| crystal | space group | case | experimental value | method | remark | result |
|---|---|---|---|---|---|---|
| SrSnO2S | P4/mmm, tetragonal | - | - | DFT-PBEsol | doubtful | density of states within about 0.2 eV of the Fermi level 0.063 states/eV per atom |
| Cr2OF5 | C2, monoclinic | - | - | PBE+U | - | volume 12.3 Å³ per atom |
| BaPbHf2O6 | P4/mmm, tetragonal | -0.8% biaxial strain in the (001) plane | - | DFT-PBEsol | - | energy relative to the unstrained cell 2.473 meV/atom; mean in-plane stress, positive in tension -3.315 GPa |
| EuTiO3 | Pm-3m | +1% biaxial strain in the (001) plane | - | SevenNet-l3i5 (machine-learned potential) | - | energy relative to the unstrained cell 2.530 meV/atom; mean in-plane stress, positive in tension 3.264 GPa |
| In3AlAs3Bi | R3m, rhombohedral | - | - | DFT-PBE | - | density of states within about 0.2 eV of the Fermi level 0.098 states/eV per atom |
| Ge5Si2C | P3m1, trigonal | - | - | GFN1-xTB (tight binding) | - | volume 20.5 Å³ per atom |
| KSr2AsCl2 | P-6m2, hexagonal | - | - | PBE+D3(BJ) | without LO-TO splitting | highest zone-center phonon 204 cm⁻¹ |
| NbWTi2O8 | Cm | - | - | DFT-r2SCAN | - | lattice constant a 9.887 Å; lattice constant b 3.804 Å; lattice constant c 7.970 Å; density 5.892 g/cm³; mean distance to the nearest neighbour 1.942 Å; β of the conventional cell 109.7 ° |
| SnSi6C7 | R3m, rhombohedral | -1% biaxial strain in the (11-20) plane | - | DFT-PBE | - | lattice constant a 3.145 Å; lattice constant c 54.07 Å; density 3.967 g/cm³; mean distance to the nearest neighbour 1.892 Å; shortest distance from Sn to its first shell of neighbours 2.047 Å; longest distance from Sn to its first shell of neighbours 2.190 Å |
| Na6Mn2FeO6 | C2/c, monoclinic | - | - | DFT-r2SCAN | - | largest spin moment on one atom 4.360 μB |
| zinc selenate | F-43m, cubic | - | - | DFT-PBEsol | - | volume 16.4 Å³ per atom |
| SnGeSiO6 | P2, monoclinic | - | - | DFT-PBE | - | electron effective mass 0.49 electron masses |
| Ir2GeSi | Pmn21, orthorhombic | -1% uniaxial strain along [100] | - | PET-OMAD-S (machine-learned potential) | - | volume 14.7 Å³ per atom |
| rutile niobium dioxide | - | - | NbO2 (I41/a): volume 11.71 Å³/atom (diffraction) | MACE-MPA-0 (machine-learned potential) | - | volume 12.2 Å³ per atom |
| IrRhAl2 | P4/mmm, tetragonal | +2% biaxial strain in the (001) plane | - | DFT-r2SCAN | - | density of states within about 0.2 eV of the Fermi level 0.292 states/eV per atom; mean Fermi velocity 4.288 10⁵ m/s; energy relative to the unstrained cell 13.31 meV/atom; mean in-plane stress, positive in tension 7.862 GPa |
| zinc-blende GeC | F-43m | - | - | DFT-PBEsol | - | formation energy 0.36 eV per atom |
| Hf2NbTiO8 | P-42m | - | - | DFT-r2SCAN | - | calculated band gap 0.18 eV |
| HfZr3Ti2N6 | Amm2 | -3% biaxial strain in the (001) plane | - | MACE-MPA-0 (machine-learned potential) | - | volume 11.0 Å³ per atom |
| W4MoC5 | Cm, monoclinic | -1% uniaxial strain along [010] | - | MACE-MPA-0 (machine-learned potential) | - | energy relative to the unstrained cell 2.058 meV/atom; uniaxial stress, positive in tension -6.432 GPa |
| Ti12Zn2TlSn | P-6m2 | - | - | MACE-MPA-0 (machine-learned potential) | - | shear modulus (Hill average) 23.15 GPa; Young's modulus (Hill average) 64.98 GPa; elastic constant C11 140.4 GPa; elastic constant C12 126.9 GPa; elastic constant C13 69.61 GPa; elastic constant C33 195.4 GPa |
| Zr2S3Se | P-3m1, trigonal | - | - | PBE+D3(BJ) | doubtful | density of states within about 0.4 eV of the Fermi level 0.245 states/eV per atom |
| Fe3PtPdNi | Pmm2, orthorhombic | - | - | EAM (force field) | - | shear modulus (Hill average) 46.19 GPa; Young's modulus (Hill average) 126.4 GPa; Poisson's ratio (Hill average) 0.368; longitudinal speed of sound in a polycrystal 4.340 km/s; transverse speed of sound in a polycrystal 1.985 km/s; elastic Debye temperature 287.3 K |
| MoSeTe | P-6m2 | - | - | DFT-PBEsol | doubtful | electron effective mass 0.47 electron masses |
| MnPtNi6 | P4/mmm, tetragonal | - | - | MACE-MPA-0 (machine-learned potential) | - | shear modulus (Hill average) 92.11 GPa; Young's modulus (Hill average) 238.9 GPa; elastic constant C11 279.1 GPa; elastic constant C12 159.7 GPa; elastic constant C13 155.7 GPa; elastic constant C33 264.2 GPa |